SnCdPSb (No. 160), under an applied pressure of 6 GPa by GGA-PBEsol → lattice parameter a 4.222 Å, unit-cell parameter c 21.09 Å, density ρ 5.875 g/cc, average nearest-neighbor distance 2.536 Å, shortest P–neighbor distance in the first coordination shell 2.461 Å, longest center-to-vertex distance in the P coordination polyhedron 2.579 Å
Fe4Co5Pt (Cmmm), +0.5% uniaxial strain along [001] by GGA-PBEsol → lattice parameter a 2.785 Å, unit-cell edge length b 4.125 Å, unit-cell parameter c 20.03 Å, density ρ 10.29 g/cc, average nearest-neighbor distance 2.398 Å, shortest Fe–neighbor distance in the first coordination shell 2.370 Å
Nb2TaSrC6 (No. 8), biaxially strained by -3.6% in the (010) plane by GGA-PBE → lattice parameter a 6.666 Å, unit-cell edge length b 11.97 Å, unit-cell parameter c 3.236 Å, density ρ 7.131 g/cc, average nearest-neighbor distance 1.719 Å, shortest Sr–neighbor distance in the first coordination shell 2.647 Å
CuC5N3H4S (No. 4), under an applied pressure of 4 GPa by PBE+D3(BJ) → lattice parameter a 3.490 Å, unit-cell edge length b 10.29 Å, unit-cell parameter c 7.806 Å, density ρ 2.443 g/cc, average nearest-neighbor distance 1.229 Å
Pt2PdTiSi3Ge (No. 6) by GGA-PBEsol → lattice parameter a 5.580 Å, unit-cell edge length b 3.557 Å, unit-cell parameter c 6.188 Å, density ρ 9.483 g/cc, average nearest-neighbor distance 2.454 Å, β (conventional cell) 90.54 °
CoIr (No. 166) by GGA-PBEsol → lattice parameter a 2.633 Å, unit-cell parameter c 12.46 Å, density ρ 16.73 g/cc, average nearest-neighbor distance 2.573 Å, shortest Ir–neighbor distance in the first coordination shell 2.573 Å, longest center-to-vertex distance in the Ir coordination polyhedron 2.633 Å
SnGeSb4Te8 (No. 8), biaxially strained by -0.5% in the (100) plane by PBE+D3(BJ) → lattice parameter a 27.56 Å, unit-cell edge length b 4.263 Å, unit-cell parameter c 7.390 Å, density ρ 6.527 g/cc, average nearest-neighbor distance 2.978 Å, shortest Sn–neighbor distance in the first coordination shell 2.972 Å
mu-Fe7Nb6 (No. 166) by GGA-PBE → lattice parameter a 4.867 Å, unit-cell parameter c 26.63 Å, density ρ 8.648 g/cc, average nearest-neighbor distance 2.565 Å, shortest Fe–neighbor distance in the first coordination shell 2.432 Å, longest center-to-vertex distance in the Fe coordination polyhedron 2.906 Å
FeRuBi2O6 (No. 8) by GGA-PBE → lattice parameter a 5.772 Å, unit-cell edge length b 5.629 Å, unit-cell parameter c 8.348 Å, density ρ 8.223 g/cc, average nearest-neighbor distance 2.035 Å, β (conventional cell) 92.54 °
NiPt3GeSi3 (No. 6) by GGA-PBE → lattice parameter a 5.590 Å, unit-cell edge length b 3.576 Å, unit-cell parameter c 6.001 Å, density ρ 11.09 g/cc, average nearest-neighbor distance 2.397 Å, β (conventional cell) 90.09 °
WMoN2 (C2/m), +1.6% uniaxial strain along [010] by GGA-PBEsol → lattice parameter a 12.36 Å, unit-cell edge length b 2.875 Å, unit-cell parameter c 7.491 Å, density ρ 12.82 g/cc, average nearest-neighbor distance 2.161 Å, shortest W–neighbor distance in the first coordination shell 2.155 Å
PtSSe (No. 12), biaxially strained by -2.4% in the (001) plane by PBE+D3(BJ) → lattice parameter a 11.12 Å, unit-cell edge length b 3.587 Å, unit-cell parameter c 6.404 Å, density ρ 9.591 g/cc, average nearest-neighbor distance 2.422 Å, shortest Se–neighbor distance in the first coordination shell 2.485 Å
HfMnGe (P-62m), +1.5% uniaxial strain along [0001] by GGA-PBEsol → lattice parameter a 6.494 Å, unit-cell parameter c 3.823 Å, density ρ 10.92 g/cc, average nearest-neighbor distance 2.560 Å, shortest Mn–neighbor distance in the first coordination shell 2.456 Å, longest center-to-vertex distance in the Mn coordination polyhedron 3.037 Å [experimental value: unstrained HfMnGe (P-62m): a = 6.699, c = 3.803 Å]
AlF3 (Pm-3m) by GGA-PBEsol → lattice parameter a 3.608 Å, density ρ 2.969 g/cc, average nearest-neighbor distance 1.804 Å, shortest Al–neighbor distance in the first coordination shell 1.804 Å, longest center-to-vertex distance in the Al coordination polyhedron 1.804 Å [experimental value: AlF3 (trigonal, R-3c): density 3.1 g/cm³]
Re2YSiC (No. 63), -0.75% uniaxial strain parallel to [100] by GGA-PBEsol → lattice parameter a 3.885 Å, unit-cell edge length b 10.81 Å, unit-cell parameter c 7.250 Å, density ρ 10.93 g/cc, average nearest-neighbor distance 2.189 Å, shortest C–neighbor distance in the first coordination shell 1.931 Å
ZrHf (No. 187) by GGA-PBEsol → lattice parameter a 3.171 Å, unit-cell parameter c 5.054 Å, density ρ 10.17 g/cc, average nearest-neighbor distance 3.121 Å
PtRuGeSi (No. 4), biaxially strained by -1.5% in the (010) plane by GGA-PBE → lattice parameter a 4.792 Å, unit-cell edge length b 4.925 Å, unit-cell parameter c 4.818 Å, density ρ 11.59 g/cc, average nearest-neighbor distance 2.516 Å, shortest Ge–neighbor distance in the first coordination shell 2.534 Å
Sn2GeSiO8 (No. 6) by GGA-PBE → lattice parameter a 4.554 Å, unit-cell edge length b 3.041 Å, unit-cell parameter c 9.264 Å, density ρ 6.033 g/cc, average nearest-neighbor distance 1.918 Å, β (conventional cell) 90.52 °
Pd6PtFe7 (No. 123) by GGA-PBEsol → lattice parameter a 2.677 Å, unit-cell parameter c 25.91 Å, density ρ 10.95 g/cc, average nearest-neighbor distance 2.646 Å
TiZrSn2O6 (No. 25), +3% uniaxial strain parallel to [001] by GGA-PBE → lattice parameter a 3.929 Å, unit-cell edge length b 7.794 Å, unit-cell parameter c 4.800 Å, density ρ 5.337 g/cc, average nearest-neighbor distance 2.003 Å, shortest Ti–neighbor distance in the first coordination shell 1.714 Å
AlSb (R-3m) by r²SCAN (remark: doubtful: the k-mesh, or the interpolation on it, may be too coarse) → lattice parameter a 3.254 Å, unit-cell parameter c 14.77 Å, average nearest-neighbor distance 3.097 Å, shortest Sb–neighbor distance in the first coordination shell 3.097 Å, longest center-to-vertex distance in the Sb coordination polyhedron 3.254 Å
GaCuRuCr (No. 99), under an applied pressure of 12 GPa by GGA-PBE → lattice parameter a 3.013 Å, unit-cell parameter c 5.631 Å, density ρ 9.305 g/cc, average nearest-neighbor distance 2.519 Å, mean distance between the ruthenium site and the 10 closest atoms 2.601 Å
LaMn2Li3 (P6/mmm), +2.4% uniaxial strain along [1-100] by GGA-PBEsol → lattice parameter a 5.250 Å, unit-cell parameter c 4.849 Å, density ρ 3.937 g/cc, average nearest-neighbor distance 2.734 Å, shortest La–neighbor distance in the first coordination shell 3.003 Å, longest center-to-vertex distance in the La coordination polyhedron 3.007 Å
VLaNaO4 (No. 107), FM spin arrangement by GGA-PBE → lattice parameter a 3.798 Å, unit-cell parameter c 12.26 Å, density ρ 5.198 g/cc, average nearest-neighbor distance 2.046 Å
Nb2ZrNiO8 (No. 3) by PBE+U → lattice parameter a 4.836 Å, unit-cell edge length b 5.791 Å, unit-cell parameter c 5.136 Å, β (conventional cell) 90.90 °
Mo2SSe2Te (No. 156) by PBE+D3(BJ) → lattice parameter a 3.293 Å, unit-cell parameter c 12.80 Å, density ρ 7.042 g/cc, average nearest-neighbor distance 2.520 Å, shortest S–neighbor distance in the first coordination shell 2.425 Å, longest center-to-vertex distance in the S coordination polyhedron 2.425 Å
bcc elemental tantalum, under an applied pressure of 2 GPa by GGA-PBEsol → lattice parameter a 3.273 Å, density ρ 17.14 g/cc, average nearest-neighbor distance 2.834 Å, shortest Ta–neighbor distance in the first coordination shell 2.834 Å, longest center-to-vertex distance in the Ta coordination polyhedron 2.834 Å, relative volume change -0.954 % [experimental value: Ta (bcc, Im-3m) at ambient pressure: a = 3.3 Å (bulk); Ta (cubic, Im-3m) at ambient pressure: density 16.6 g/cm³]
CdSn3O4 (P4mm) by PBE+D3(BJ) → lattice parameter a 5.419 Å, unit-cell parameter c 4.597 Å, density ρ 6.551 g/cc, average nearest-neighbor distance 2.212 Å
calcium nitride bromide (No. 166) by GGA-PBEsol → lattice parameter a 3.662 Å, unit-cell parameter c 20.43 Å, density ρ 3.654 g/cc, average nearest-neighbor distance 2.589 Å, shortest Br–neighbor distance in the first coordination shell 3.049 Å, longest center-to-vertex distance in the Br coordination polyhedron 3.049 Å [experimental value: a = 3.717, c = 21.558 Å]
SnBaK2O4 (No. 12), biaxially strained by +3.6% in the (100) plane by GGA-PBEsol → lattice parameter a 12.17 Å, unit-cell edge length b 3.571 Å, unit-cell parameter c 6.716 Å, density ρ 4.568 g/cc, average nearest-neighbor distance 2.323 Å, shortest Sn–neighbor distance in the first coordination shell 2.059 Å
Co3Mo3Ta2 (No. 38), under an applied pressure of 10 GPa by GGA-PBE → lattice parameter a 4.327 Å, unit-cell edge length b 5.157 Å, unit-cell parameter c 10.01 Å, density ρ 12.29 g/cc, average nearest-neighbor distance 2.554 Å, shortest Co–neighbor distance in the first coordination shell 2.543 Å
β-potassium bismuth disulfide by GGA-PBE → lattice parameter a 4.157 Å, unit-cell parameter c 22.36 Å, density ρ 4.647 g/cc, average nearest-neighbor distance 2.959 Å [experimental value: a = 4.13, c = 22.095 Å (293 K, synchrotron powder diffraction)]